Computed values

La2O2Se (P-3m1), (11-20) surface, 6.1 Å film by PBE => ionization energy 3.83 eV
Sn<sub>2</sub>S<sub>3</sub>Se (#6), 2D sheet, 2L by PBE+D3(BJ) (remark: doubtful) => ionization energy 6.11 eV
Hf<sub>2</sub>PS<sub>2</sub>Cl (#6), 2D sheet, thickness 1 layer by PBE+D3(BJ) (remark: doubtful) => ionization energy 5.37 eV
Ca2NH (P-3m1), (10-10) surface, 15.0 Å film by r²SCAN+D3(BJ) => ionization energy 1.98 eV
1T-SnSe<sub>2</sub>, 2D sheet, 4L by PBE+D3(BJ) => ionization energy 5.85 eV
B1 PbTe (001), 13.1 Å thick film by HSE06 => ionization energy 5.01 eV; vs lab value: PbTe (Fm-3m): ionisation energy 5 eV (sum of gap and electron affinity)
MgTiO<sub>3</sub>, (0001)-oriented slab, ~9 Å thick, outermost Ti replaced by Sn by PBE => ionization energy 5.69 eV
CsNa<sub>2</sub>BO<sub>3</sub> (100) (#59), 11.7 Å thick film by HSE06@PBE => ionization energy 5.36 eV
Mg4SeTe3 (Cm), (010) surface, 9.0 Å film by PBE => ionization energy 5.90 eV
TlBS<sub>3</sub> (010) (#14), 5.9 Å thick film by PBEsol => ionization energy 4.76 eV
Sb<sub>4</sub>SeTe<sub>5</sub> (010) (#8), 4.2 Å thick film by r2SCAN => ionization energy 5.01 eV
BiSi<sub>2</sub>NbO<sub>8</sub> (100) (#119), 10.2 Å thick film by PBEsol => ionization energy 6.48 eV
MoSTe, 2D sheet by PBEsol (remark: doubtful) => ionization energy 5.91 eV
β-Y<sub>2</sub>Si<sub>2</sub>O<sub>7</sub> (110) (#12), 5.4 Å thick film by HSE06@PBE => ionization energy 7.46 eV
ordered Mg0.5Cd0.5ClBr (#8), nanosheet, N = 2 layers by PBE+D3(BJ) (remark: doubtful) => ionization energy 7.23 eV
MgZn<sub>2</sub>O<sub>3</sub> (010) (#44), 9.7 Å thick film by r2SCAN => ionization energy 6.31 eV
antifluorite Li<sub>2</sub>Te (111) (#225), 14.9 Å thick film by PBEsol => ionization energy 4.48 eV
BiSb<sub>3</sub>Se<sub>2</sub>Te<sub>4</sub>, Vac<sub>Te</sub><sup>×</sup> defect (site 1 of 4) in a sheet, supercell size: 20 atoms by HSE06@PBE => ionization energy 4.76 eV
Ge<sub>3</sub>Si (10-10) (#186), film thickness: 10.2 Å, termination: H by HSE06@PBE => ionization energy 4.76 eV
GeO2 (C2221), (110) surface, 4.4 Å film by PBE => ionization energy 8.11 eV
CsRbO2 (Imm2), (100) surface, 6.3 Å film by PBEsol => ionization energy 1.94 eV
AlTaO<sub>4</sub> (100) (#12), 11.6 Å thick film by PBE => ionization energy 7.68 eV
Al4PAs3 (Cm), (010) surface, 6.0 Å film by r2SCAN => ionization energy 5.79 eV
t-HfO<sub>2</sub> (100), 3.6 Å thick film by PBEsol => ionization energy 6.10 eV
GaAl<sub>3</sub>O<sub>6</sub> (11-20) (#148), 7.3 Å thick film by PBE0@PBE => ionization energy 9.01 eV
BiSbTe<sub>3</sub> (#166), 2D sheet, 2L by PBE+D3(BJ) => ionization energy 4.79 eV
orthorhombic GeS (Pnma), sheet, 2 layers by HSE06@PBE => ionization energy 5.21 eV; vs lab value: GeS (orthorhombic (GeS-type, Pnma)): ionisation energy 5.7 eV (photoemission)
HgZnTe2 (R3m), (11-20) surface, 6.7 Å film by r2SCAN => ionization energy 5.29 eV
PbSnI<sub>6</sub> (#146), 2D sheet, 2L by rev-vdW-DF2 => ionization energy 6.29 eV
MgZnSe<sub>2</sub>, (11-20)-oriented slab, ~8 Å thick, outermost Se replaced by Te by revPBE => ionization energy 5.85 eV
Al2CO (P-6m2), (11-20) surface, 6.9 Å film by r²SCAN+rVV10 => ionization energy 5.41 eV
Na<sub>4</sub>MgTe<sub>2</sub>Cl<sub>2</sub> (100) (#139), 8.8 Å thick film by HSEsol => ionization energy 4.81 eV